At the r2SCAN+rVV10 level, tetragonal MgBePb2As4 (I-4, No. 82) (remark: without scattering by electrons) shows a BTE-calculated LTC along the a axis at 300 K using r2SCAN of 8.51 W/m-K, a lattice thermal conductivity along the b axis at 300 K (BTE, r2SCAN) of 8.51 W/m-K, a c-axis lattice thermal conductivity at 300 K from the Boltzmann transport equation with r2SCAN of 7.57 W/m-K, a mean κ_lat at 300 K with no phonon–isotope scattering (r2SCAN phonon BTE) of 8.23 W/m-K and a r2SCAN Boltzmann-transport lattice thermal conductivity κ_l along the best-conducting direction at 300 K of 8.51 W/m-K.

According to r2SCAN, HgBeTe2 (I-42d) has a BTE-calculated LTC along the a axis at 300 K using r2SCAN of 1.72 W/m-K, a lattice thermal conductivity along the b axis at 300 K (BTE, r2SCAN) of 1.72 W/m-K, a c-axis lattice thermal conductivity at 300 K from the Boltzmann transport equation with r2SCAN of 1.47 W/m-K, a phonon mean free path at 50% cumulative lattice thermal conductivity at 300 K (BTE, r2SCAN) of 125.6 nm, a mean κ_lat at 300 K with no phonon–isotope scattering (r2SCAN phonon BTE) of 1.64 W/m-K and a four-phonon contribution to the total scattering rate of heat-carrying phonons at 300 K (BTE, r2SCAN) of 24.0 %.

According to r2SCAN, orthorhombic pentalithium aluminate (Pmmn, No. 59) has a BTE-calculated LTC along the a axis at 300 K using r2SCAN of 10.39 W/m-K, a lattice thermal conductivity along the b axis at 300 K (BTE, r2SCAN) of 7.70 W/m-K, a c-axis lattice thermal conductivity at 300 K from the Boltzmann transport equation with r2SCAN of 9.12 W/m-K, a phonon mean free path at 50% cumulative lattice thermal conductivity at 300 K (BTE, r2SCAN) of 25.3 nm, a mean κ_lat at 300 K with no phonon–isotope scattering (r2SCAN phonon BTE) of 9.15 W/m-K and a four-phonon contribution to the total scattering rate of heat-carrying phonons at 300 K (BTE, r2SCAN) of 5.5 %.

At the r2SCAN level, monoclinic Sr3Si2As4 (C2/c, No. 15) shows a BTE-calculated LTC along the a axis at 300 K using r2SCAN of 3.21 W/m-K, a lattice thermal conductivity along the b axis at 300 K (BTE, r2SCAN) of 2.66 W/m-K, a c-axis lattice thermal conductivity at 300 K from the Boltzmann transport equation with r2SCAN of 3.12 W/m-K, a phonon mean free path at 50% cumulative lattice thermal conductivity at 300 K (BTE, r2SCAN) of 32.7 nm, a mean κ_lat at 300 K with no phonon–isotope scattering (r2SCAN phonon BTE) of 3.16 W/m-K and a four-phonon contribution to the total scattering rate of heat-carrying phonons at 300 K (BTE, r2SCAN) of 8.6 %.

At the r2SCAN level, triclinic MgAuF5 (P-1, No. 2) shows a BTE-calculated LTC along the a axis at 300 K using r2SCAN of 5.03 W/m-K, a lattice thermal conductivity along the b axis at 300 K (BTE, r2SCAN) of 4.48 W/m-K, a c-axis lattice thermal conductivity at 300 K from the Boltzmann transport equation with r2SCAN of 4.59 W/m-K, a phonon mean free path at 50% cumulative lattice thermal conductivity at 300 K (BTE, r2SCAN) of 11.6 nm, a mean κ_lat at 300 K with no phonon–isotope scattering (r2SCAN phonon BTE) of 4.33 W/m-K and a four-phonon contribution to the total scattering rate of heat-carrying phonons at 300 K (BTE, r2SCAN) of 13.7 %.

At the r2SCAN level, huntite-type YGa3(BO3)4 (R32) shows a BTE-calculated LTC along the a axis at 300 K using r2SCAN of 4.62 W/m-K, a lattice thermal conductivity along the b axis at 300 K (BTE, r2SCAN) of 4.62 W/m-K, a c-axis lattice thermal conductivity at 300 K from the Boltzmann transport equation with r2SCAN of 6.07 W/m-K, a phonon mean free path at 50% cumulative lattice thermal conductivity at 300 K (BTE, r2SCAN) of 10.4 nm, a mean κ_lat at 300 K with no phonon–isotope scattering (r2SCAN phonon BTE) of 5.16 W/m-K and a four-phonon contribution to the total scattering rate of heat-carrying phonons at 300 K (BTE, r2SCAN) of 14.8 %.

Measurements on YScO3 (cubic sesquioxide, Ia-3) find a thermal conductivity of 4.1 W/(m K) (single crystal, undoped). According to r2SCAN, perovskite yttrium scandate has a BTE-calculated LTC along the a axis at 300 K using r2SCAN of 3.80 W/m-K, a lattice thermal conductivity along the b axis at 300 K (BTE, r2SCAN) of 3.66 W/m-K, a c-axis lattice thermal conductivity at 300 K from the Boltzmann transport equation with r2SCAN of 3.64 W/m-K, a phonon mean free path at 50% cumulative lattice thermal conductivity at 300 K (BTE, r2SCAN) of 32.4 nm, a mean κ_lat at 300 K with no phonon–isotope scattering (r2SCAN phonon BTE) of 3.71 W/m-K and a four-phonon contribution to the total scattering rate of heat-carrying phonons at 300 K (BTE, r2SCAN) of 13.5 %.

According to r2SCAN, rhombohedral Ba2AsBr (R-3m, No. 166) has a BTE-calculated LTC along the a axis at 300 K using r2SCAN of 2.32 W/m-K, a lattice thermal conductivity along the b axis at 300 K (BTE, r2SCAN) of 2.32 W/m-K, a c-axis lattice thermal conductivity at 300 K from the Boltzmann transport equation with r2SCAN of 1.00 W/m-K, a phonon mean free path at 50% cumulative lattice thermal conductivity at 300 K (BTE, r2SCAN) of 16.2 nm, a mean κ_lat at 300 K with no phonon–isotope scattering (r2SCAN phonon BTE) of 1.89 W/m-K and a four-phonon contribution to the total scattering rate of heat-carrying phonons at 300 K (BTE, r2SCAN) of 23.8 %.

According to r2SCAN+rVV10, rhombohedral PaOI2 (R3m, No. 160) (remark: without scattering by spins) has a BTE-calculated LTC along the a axis at 300 K using r2SCAN of 9.51 W/m-K, a lattice thermal conductivity along the b axis at 300 K (BTE, r2SCAN) of 9.51 W/m-K, a c-axis lattice thermal conductivity at 300 K from the Boltzmann transport equation with r2SCAN of 1.07 W/m-K, a mean κ_lat at 300 K with no phonon–isotope scattering (r2SCAN phonon BTE) of 6.70 W/m-K and a r2SCAN Boltzmann-transport lattice thermal conductivity κ_l along the best-conducting direction at 300 K of 9.51 W/m-K.

According to r2SCAN, monoclinic RuSb4 (C2/m, No. 12) (remark: without scattering by electrons; metallic, and in good metals electrons carry most of the heat; the lattice part leaves out scattering by electrons, so may be too high) has a BTE-calculated LTC along the a axis at 300 K using r2SCAN of 13.83 W/m-K, a lattice thermal conductivity along the b axis at 300 K (BTE, r2SCAN) of 15.46 W/m-K, a c-axis lattice thermal conductivity at 300 K from the Boltzmann transport equation with r2SCAN of 10.82 W/m-K, a mean κ_lat at 300 K with no phonon–isotope scattering (r2SCAN phonon BTE) of 13.88 W/m-K and a r2SCAN Boltzmann-transport lattice thermal conductivity κ_l along the best-conducting direction at 300 K of 15.46 W/m-K.

At the r2SCAN level, orthorhombic ZnGaAlO4 (Imma, No. 74) shows a BTE-calculated LTC along the a axis at 300 K using r2SCAN of 23.75 W/m-K, a lattice thermal conductivity along the b axis at 300 K (BTE, r2SCAN) of 24.50 W/m-K, a c-axis lattice thermal conductivity at 300 K from the Boltzmann transport equation with r2SCAN of 23.05 W/m-K, a phonon mean free path at 50% cumulative lattice thermal conductivity at 300 K (BTE, r2SCAN) of 129.8 nm, a mean κ_lat at 300 K with no phonon–isotope scattering (r2SCAN phonon BTE) of 24.24 W/m-K and a four-phonon contribution to the total scattering rate of heat-carrying phonons at 300 K (BTE, r2SCAN) of 3.0 %.

In the lab, AlTaO4 (C2/m) shows a thermal conductivity of 3.9 W/(m K) (polycrystal, 94.5% dense, 298 K, laser flash with DSC heat capacity). At the r2SCAN level, alumotantite (aluminium tantalate) shows a BTE-calculated LTC along the a axis at 300 K using r2SCAN of 14.09 W/m-K, a lattice thermal conductivity along the b axis at 300 K (BTE, r2SCAN) of 6.89 W/m-K, a c-axis lattice thermal conductivity at 300 K from the Boltzmann transport equation with r2SCAN of 12.61 W/m-K, a phonon mean free path at 50% cumulative lattice thermal conductivity at 300 K (BTE, r2SCAN) of 48.0 nm, a mean κ_lat at 300 K with no phonon–isotope scattering (r2SCAN phonon BTE) of 11.24 W/m-K and a four-phonon contribution to the total scattering rate of heat-carrying phonons at 300 K (BTE, r2SCAN) of 5.0 %.